Calculated properties

orthorhombic NaAs (P212121), (100)-oriented surface, slab thickness = 5.9 Å by GGA-PBEsol -> average nearest-neighbour interatomic distance 2.637 Å, film thickness t from the outermost nuclear positions 4.950 Å, shortest nearest-neighbor distance 2.335 Å
1T-SnSe2 (P-3m1), atomically thin sheet, thickness of 2 layers by PBE+D3(BJ) -> electron affinity χ 5.29 eV; vs measured: SnSe2 (P-3m1): electron affinity = 5.18 eV (n-type)
chalcopyrite LiGaTe2 (I-42d), (110)-oriented surface, slab thickness = 6.8 Å by GGA-PBE -> electron affinity χ 3.76 eV
Ti2MoAl (Fm-3m), (110) surface, 4.4 Å film by GGA-PBE -> DOS near EF (about ±0.2 eV) 1.569 states/eV per atom
rock-salt AgBr (Fm-3m) by GGA-PBE -> cell length a 5.839 Å, density 6.266 g cm⁻³, average nearest-neighbour interatomic distance 2.919 Å, mean interatomic distance between bromine and its 6 nearest neighbouring atoms 2.919 Å; vs measured: a = 5.76 Å, density = 6.47 g/cm³ (single crystal, 293 K)
Mo, (110)-oriented surface, slab thickness = 15.4 Å by optB88-vdW -> vacuum work function 4.80 eV; vs measured: work function = 4.95 eV ((110) face)
cubic Cu2O (Pn-3m), (111)-oriented surface, slab thickness = 7.4 Å by PBEsol+D3 -> electron affinity χ 4.32 eV; vs measured: Cu2O (cuprite, Pn-3m): electron affinity = 3.1 eV (300 K, approximate)
Ge3H, sheet, with F for the outermost H by r²SCAN -> ionization potential 7.17 eV